At the DFT (r2SCAN) level, SrCuTeO6 in P-31c shows a mean atomic volume of 13.6 A^3/atom. According to r2SCAN+SOC, orthorhombic Sr2Cu3O5 in Cmmm (uniaxial strain ∥ [100]: +1.6%) has a mean atomic volume of 13.2 A^3/atom. According to hybrid DFT (HSE06), tetragonal TbMnSb2 in P4/nmm (under biaxial strain of +2.4% in the (001) plane, other dimensions fixed) has a calculated band gap of 0.00 eV. At the MACE-MPA-0 (machine-learned potential) level, cubic ScAuLiAl in F-43m shows a longitudinal wave velocity of the polycrystalline aggregate of 4.714 km/s, a transverse elastic wave velocity in the polycrystal of 2.657 km/s and a θ_D from elastic constants of 343.6 K. At the WC level, tetragonal Rb2SrCdSb2 in P-4m2 shows a harmonic mean of the directional hole effective masses of 0.693 m₀. According to SevenNet-l3i5 (machine-learned potential), monoclinic Pb6S5Se in C2/m has a bulk modulus B of 51 GPa. According to optB88-vdW, orthorhombic SrPb3Ti4O12 in Amm2 has a harmonic mean of the directional hole effective masses of 0.652 m₀. According to PBEsol+DMFT, rhombohedral Fe2Co2Pd3 in R3m (ε_biax = +1.6% in the (0001) plane) has a largest long-lived d-shell local moment in the paramagnetic state of 2.626 μ_B and a largest equal-time local magnetic moment of any d shell of 2.839 μ_B. At the v2-sregTM level, NbWS2Se2 in Pm (-0.8% biaxial strain in the (001) plane) shows a calculated band gap of 0.00 eV. According to DFT-PBEsol, orthorhombic InGaAlN3 in I212121 (remark: doubtful: a label or description may not fit the structure that was computed) has a mean atomic volume of 12.3 A^3/atom. At the mBEEF level, C2HgN2Se2 in Cmce (remark: doubtful: it includes the strain energy of another functional's geometry) shows a heat of formation of 0.65 eV per atom. According to hybrid DFT (HSE06), monoclinic TiNiCu2 in P21/m has a calculated band gap of 0.00 eV. At the DFT-PBEsol level, tetragonal MnGaGe in P4/nmm shows a mean atomic volume of 14.4 A^3/atom. At the MACE-MPA-0 (machine-learned potential) level, SrTe3 in P-421m shows a lowest q = 0 optical phonon frequency ν_opt (minus sign if imaginary) of 24.84 1/cm. At the N12 level, monoclinic Tl2RuCl2Br4 in C2/m shows a density of states N(E) averaged over approximately E_F ± 0.2 eV of 0.596 states/eV per atom, a DOS spin polarization near E_F of -98.41 % and a highest spin moment of any atom of 1.325 μ_B. At the DFT-PBEsol level, alpha-cobalt in P63/mmc (uniaxial strain ∥ [1-100]: -2.4%) shows a mean atomic volume of 10.2 A^3/atom. As measured, unstrained Co (P63/mmc) has a volume of 11.08 Å³/atom (diffraction).